Task: estimate the HSE06@PBE result for the ordered Cs0.5Rb0.5O (100) surface (Imm2) (6.3 Å thick layer).
Answer: ionization potential 3.24 eV

Q: What does r2SCAN give for a (11-20)-oriented surface of rubidium hexafluoroantimonate (RbSbF6) (R-3) (3.9 Å thick layer)?
A: The electron affinity is 3.31 eV.

Task: estimate the PBEsol result for α-calcium fluoride.
Answer: lattice constant a 5.399 Å
When it is measured, a = 5.45 Å.

Task: estimate the PBEsol result for MnP-type nickel germanide.
Answer: volume 13.1 Å³ per atom
Measurements on NiGe (Pnma) find a volume of 13.40 Å³/atom (diffraction).